DFT results

| Compound | Space group | Case | Functional | Remark | Result | experiment |
|---|---|---|---|---|---|---|
| Ruddlesden-Popper strontium orthostannate | I4/mmm | -3% [110] uniaxial strain | DFT (PBEsol) | - | mean atomic volume 14.5 A^3/atom | - |
| C40 titanium disilicide | - | +1% [1-100] uniaxial strain | DFT (PBEsol) | - | mean atomic volume 13.9 A^3/atom | unstrained TiSi2 (Fddd): volume 14.14 Å³/atom (diffraction) |
| Ti2CoCu intermetallic | P4/mmm | lattice fixed to that of Ti2CoAu | r2SCAN meta-GGA | doubtful | net spin moment 0.05 μB per atom | - |
| potassium titanium vanadium fluoride (K4TiVF10) | C2/m | - | N12 | - | net spin moment 0.19 μB per atom | - |
| barium indium oxide (BaIn2O4) | P2_1/m | +1.6% equibiaxial strain in (100), other strain components zero | r2SCAN meta-GGA | doubtful | direction-averaged hole mass mh (harmonic mean) 1.778 m0 | - |
| CdSn3S3Se | R3m | - | SevenNet-0 (machine-learned potential) | without LO-TO splitting | highest Γ-point phonon frequency 226 cm^-1 | - |
| cadmium bismuth sulfide (CdBi2S4) | R-3m | +0.75% [1-100] uniaxial strain | HSE06+D3 | - | average lateral strain -0.240 % | - |
| PtCu5 intermetallic | P4/mmm | - | r2SCAN meta-GGA | - | calculated energy band gap 0.00 eV | - |
| hafnium niobium phosphide (HfNb6P4) | P-6m2 | - | PBEsol+DMFT | - | largest paramagnetic-state d-shell local moment at long times 0.128 Bohr magnetons; largest instantaneous d-electron local moment 1.725 Bohr magnetons; mass enhancement m*/m 1.093 | - |
| InAlPSb | P3m1 | lattice fixed to that of InGaPSb | GW (G0W0 from HSE06) | - | calculated smallest valence-to-conduction band gap at the same k-point 0.996 eV | - |
| Ag2GeS3 | Cmc2_1 | uniaxial strain ∥ [010]: -3.6%, transverse dimensions constant | LC-ωPBE | - | calculated smallest valence-to-conduction band gap at the same k-point 6.964 eV | unstrained Ag2GeS3 (Cmc21): smallest direct gap 2.13 eV (powder, UV-vis diffuse reflectance) |
| tin scandium telluride (SnSc6Te10) | R-3m | +3% equibiaxial strain in (0001) | HSE06+D3 | - | calculated smallest valence-to-conduction band gap at the same k-point 1.355 eV; strain-induced change in total energy 13.58 meV per atom; mean in-plane stress (negative in compression) 2.286 GPa | - |
| vanadium disulfide | P-3m1 | - | HSE06 hybrid DFT | - | calculated energy band gap 0.00 eV | - |
| V2Si2O7 | Fd-3m | - | rSCAN | - | mean atomic volume 8.6 A^3/atom | - |
| Au2Mg3 intermetallic | R-3m | - | DFT (PBEsol) | - | DOS within ~0.2 eV of EF 0.397 states/eV per atom | - |
| yttrium niobium selenide (Y6NbSe12) | R-3 | - | HSE06 hybrid DFT | - | DOS within ~0.4 eV of EF 0.416 states/eV per atom | - |
| hafnium vanadium zirconium sulfide (HfVZr3S10) | P3m1 | - | DFT-LDA | - | net spin moment 0.07 μB per atom | - |
| V3Mo2 intermetallic | R-3m | -1.5% [11-20] uniaxial strain | DFT (PBEsol) | - | mean atomic volume 13.8 A^3/atom | - |
| Ti5MoFe6 | Immm | - | v2-sregTM | - | net spin moment 0.12 μB per atom | - |
| Ti3Ag3Pd2 | R-3m | - | DFT (PBEsol) | - | mean atomic volume 15.8 A^3/atom | - |
| cadmium titanium carbide (CdTi2C) | R-3m | - | MS0 | doubtful: it includes the strain energy of another functional's geometry | formation energy from the elements -0.60 eV atom⁻¹ | - |
| cesium chromium selenide (CsCr5Se8) | C2/m | external pressure of 1 GPa | DFT (PBEsol) | - | mean atomic volume 20.9 A^3/atom | - |
| TiSeS | P-4m2 | - | r²SCAN+D3(BJ) | - | calculated energy band gap 0.77 eV | - |
| In7P4As3 | R3m | R3m order with 43% unlike pairs | revPBE0 | - | calculated energy band gap 1.53 eV | - |